Computed values

formula, symmetry, system, measured, functional, bulk modulus [GPa]
tetragonal ordered Ga0.75Al0.25As, "P-4m2, No. 115", -, -, r2SCAN, 73
rock-salt AlP, "Fm-3m, No. 225", -, AlP (F-43m): bulk modulus = 95 GPa, PBEsol, 109
tetragonal intermetallic RuCoAl2, "P4mm, No. 99", -, -, MACE-MPA-0 (machine-learned potential), 187
trigonal ordered HgS0.5Se0.5, "P3m1, No. 156", -, -, PBE+D3(BJ), 51
hexagonal ZrSiC2, "P-6m2, No. 187", -, -, LDA, 158
rhombohedral NaH6SeO6F, "R3, No. 146", -, -, SevenNet-0 (machine-learned potential), 35
cubic ordered Sn0.5Ge0.5, "F-43m, No. 216", -, -, r2SCAN, 56
SnGe3Si2N8, Pm, -, -, PET-OMat-S (machine-learned potential), 140
GaP, P-6m2, -, "GaP (zincblende, F-43m): bulk modulus = 91 GPa", PBEsol, 85
monoclinic cobalt platinum silicide (CoPt7Si8), "Pm, No. 6", -, -, PET-OMat-S (machine-learned potential), 177
Al3NP2, P3m1, -, -, MACE-MPA-0 (machine-learned potential), 100
hexagonal Co6ZrGe3Si3, "P-6m2, No. 187", -, -, SevenNet-l3i5 (machine-learned potential), 183
Li2TaAsO6, R-3, -, -, MACE-MPA-0+D3(BJ) (machine-learned potential), 169
antifluorite PbMg2, -, -, bulk modulus = 38.6 GPa, PBEsol, 40
cubic copper mercury carbide (Cu3HgC), "Pm-3m, No. 221", -, -, MACE-MPA-0 (machine-learned potential), 118
tetragonal potassium manganese antimonide (KMnSb), "P4/nmm, No. 129", -, -, PBEsol, 25
trigonal Ga2InBAs4, "P3m1, No. 156", -, -, PET-OMat-S (machine-learned potential), 64
YSc2F9, Cmmm, -, -, PBEsol, 89
trigonal intermetallic Co3Ni2Pd, "P-3m1, No. 164", -, -, SevenNet-l3i5 (machine-learned potential), 254
trigonal ordered AlTe0.25Se0.25S0.5, "P3m1, No. 156", constrained to the Ga4TeSeS2 lattice, -, PBE+D3(BJ), 33
cubic intermetallic LuZrPt4, "F-43m, No. 216", -, -, PET-OMat-S (machine-learned potential), 185
B1 HfN, -, -, bulk modulus = 260 GPa, r2SCAN, 292
hexagonal aluminum vanadium nitride (Al3V3N8), "P-6, No. 174", -, -, MACE-MPA-0 (machine-learned potential), 135
trigonal Zr2Cr2C3Si, "P3m1, No. 156", -, -, SevenNet-0 (machine-learned potential), 217